First-principles data

Hf3NiRhAuAl3 (space group P-6) | r²SCAN | calculated band-gap energy (incl. SOC) 0.00 eV
CaLa5Sn3 (space group P63/mcm) | r²SCAN | bulk modulus B0 46 GPa
La2Pd4AgGa3 (space group P-4m2) | r²SCAN | La-5d N(EF) per eV per La atom 0.74 | La-4f N(EF) per eV per La atom 0.10 | Pd-4d N(EF) per eV per Pd atom 0.27 | Ag-4d N(EF) per eV per Ag atom 0.056 | Ga-4s N(EF) per eV per Ga atom 0.076 | Ga-4p N(EF) per eV per Ga atom 0.63
V4CN (space group P21/c) | r²SCAN | real dielectric function ε1(633 nm) 4.8 | absorptive part ε2 of the complex permittivity for 633 nm light 26
MgRuIn (space group Cmcm) | r²SCAN | reflectance at 450 nm 45 % | reflectance at 550 nm 49 % | reflectance at 633 nm 46 % | reflectance at 650 nm 45 %
Pt3AuAs8 (space group R-3) | r²SCAN | average Bader charge of Pt -0.34 e | average Bader charge of Au -0.25 e | average Bader charge of As 0.16 e
Ir2Ga2Si (space group P-3m1) | r²SCAN | free-carrier plasma frequency 5.93 eV | √⟨v_F²⟩ 7.36 ×10⁵ m/s | figure of merit ρ0λ 10.8 ×10⁻¹⁶ Ω m² | ωp,min 4.81 eV | maximum Drude plasma frequency 6.41 eV | figure of merit ρλ along the optimal transport axis 9.46 ×10⁻¹⁶ Ω m²
Cr2MoO6 (space group P42/mnm) | r2SCAN+U | principal component of the electric field gradient at the chromium site 0.33 ×10²¹ V/m² | Cr quadrupolar asymmetry parameter ηQ 0.42 | unsigned quadrupole coupling constant (QCC) of Cr 1.21 MHz | highest nuclear quadrupole resonance frequency of chromium 0.621 MHz | principal component of the electric field gradient at the molybdenum site 2.86 ×10²¹ V/m² | Mo quadrupolar asymmetry parameter ηQ 0.86
BaCoNbO5 (space group C2/c) | r2SCAN+U | electron effective mass 16.00 m0
ScNiZn11 (space group C2/m) | r²SCAN | elastic stiffness C11 149 GPa | elastic stiffness C12 76.2 GPa | elastic stiffness C13 69.6 GPa | elastic stiffness C22 161 GPa | elastic stiffness C23 83.4 GPa | elastic stiffness C33 169 GPa
KAlW2O8 (space group P-3m1) | r2SCAN shifted to the HSE06 gap | photon energy at which the direct absorption coefficient reaches 1 μm⁻¹ 6.36 eV | calculated onset energy in excess of the band gap Eg 0.05 eV | photon energy at which the direct absorption coefficient reaches 10 μm⁻¹ 6.51 eV | direct absorption coefficient at 589 nm 0.00 per μm | maximum theoretical PV efficiency for a 0.5-micrometer-thick absorber (direct absorption only) 0.0 %
Au2Sn2Bi (space group P4/mbm) | r²SCAN | average volume per atom 23.9 Å³/atom
Ba2MgAu6Al (space group R-3m) | r²SCAN (remark: metallic, and in good metals electrons carry most of the heat) | B/G ratio 3.85 | longitudinal wave velocity 2.89 km s⁻¹ | transverse sound velocity 1.27 km s⁻¹ | average sound velocity 1.43 km s⁻¹ | characteristic Debye temperature Θ 146 K | minimum phonon thermal conductivity 0.35 W/(m K)
Ta5GaP2 (space group I4/mcm) | r²SCAN | ε2^inter(0.5 eV) 78 | ε2^inter(0.75 eV) 48 | ε2^inter(1 eV) 36 | ε2^inter(1.25 eV) 26 | ε2^inter(1.5 eV) 25 | ε2^inter(2 eV) 22
RbNa2Mn3(P2O7)2Cl (space group C2/c) | r2SCAN+U | elastic stiffness C11 107 GPa | elastic stiffness C12 37.3 GPa | elastic stiffness C13 50.5 GPa | elastic stiffness C22 118 GPa | elastic stiffness C23 35.5 GPa | elastic stiffness C33 107 GPa
CaMg2Sn3 (space group Cmmm) | r²SCAN | principal component of the electric field gradient at the calcium site 0.50 ×10²¹ V/m² | Ca quadrupolar asymmetry parameter ηQ 0.82 | unsigned quadrupole coupling constant (QCC) of Ca 0.495 MHz | highest nuclear quadrupole resonance frequency of calcium 0.098 MHz | principal component of the electric field gradient at the magnesium site -0.16 ×10²¹ V/m² | Mg quadrupolar asymmetry parameter ηQ 0.64
Ag6Au2Al (space group C2/m) | r²SCAN | ρ × λ (worst axis) 13.4 ×10⁻¹⁶ Ω m²
CaCo2GeAs (space group I4mm) | r²SCAN (remark: With all its spins parallel, the crystal lies 10 meV per spin above this order in r2SCAN, which is far less than in the model. So its spins don't follow the model, and none of these values can be relied on) | mean Co spin moment together with the spin it induces in its surroundings 0.74 μB
L12 Mn3Sb (space group Pm-3m) | r²SCAN | calculated band-gap energy (incl. SOC) 0.00 eV
Pb6Se5S (space group C2/m) | r2SCAN+rVV10 | electron effective mass 0.17 m0
PuTiBr6 (space group C2/m) | r2SCAN+U+rVV10 | number of electrons in occupied 6d states per Pu atom 1.9 | number of electrons in occupied 5f states per Pu atom 5.3 | barycentre of the filled part of the Pu 5f band referenced to the valence band edge Ev -0.64 eV | number of electrons in occupied 3d states per Ti atom 2.4 | barycentre of the filled part of the Ti 3d band referenced to the valence band edge Ev -2.67 eV | number of electrons in occupied 4p states per Br atom 5.3
SrPdZn2 (space group R-3m) | r²SCAN | reflectance at 450 nm 48 % | reflectance at 550 nm 63 % | reflectance at 633 nm 70 % | reflectance at 650 nm 71 %
La8Ag2Zn (space group C2/m) | r²SCAN | number of electrons in occupied 3d states per Zn atom 9.9 | band center ε_3d − EF of occupied Zn states -7.18 eV
Mg3IrCu (space group Cmcm) | r²SCAN | elastic stiffness C44 67.6 GPa | elastic stiffness C55 9.0 GPa | elastic stiffness C66 68.4 GPa
RbNa2CrO4 (space group I-42m) | r2SCAN+U shifted to the HSE06 gap | calculated onset energy in excess of the band gap Eg 1.76 eV | photon energy at which the direct absorption coefficient reaches 10 μm⁻¹ 4.24 eV | direct absorption coefficient at 589 nm 0.00 per μm | maximum theoretical PV efficiency for a 0.5-micrometer-thick absorber (direct absorption only) 0.5 %
Ti2NbC (space group R-3m) | r²SCAN | average Bader charge of Ti 1.39 e | average Bader charge of Nb -0.76 e | average Bader charge of C -2.01 e
HgAs2 (space group C2/m) | r2SCAN+rVV10 | free-carrier plasma energy without interband screening 2.25 eV | lowest bare plasma energy over all polarisations 1.16 eV | lowest-energy plasmon 0.74 eV | interband transition threshold 1.13 eV | extent of the optically clear region above the plasmon energy 0.40 eV | solar absorptance αs (opaque) 62 %
UIrAl (space group P-62m) | r²SCAN | maximum integrated spin magnetization within an atomic sphere 1.93 μB; vs experiment: ordered moment = 0.93 μB (for U, give or take 0.1, at a low temperature, by neutron diffraction, on a single crystal)
Hf2GaGe3 (space group Amm2) | r²SCAN | ε2^inter(3 eV) 23 | ε2^inter(5 eV) 13
LaPdIn4Ga2 (space group P4/mmm) | r²SCAN | E_form -0.54 eV/atom
platinum disulfide (PtS2) (space group Pnma) | r²SCAN | E_coh with spin-orbit coupling 4.04 eV/atom; vs experiment: PtS2 (P-3m1): cohesive energy = 4.25 eV per atom (heats of formation)
LaAgSi2 (space group Cmcm) | r²SCAN | shear modulus 57.5 GPa | modulus of elasticity 143 GPa | Poisson's ratio ν 0.24 | density ρ 6.14 g/cm^3 | incompressibility K 92.0 GPa | universal elastic anisotropy index 0.17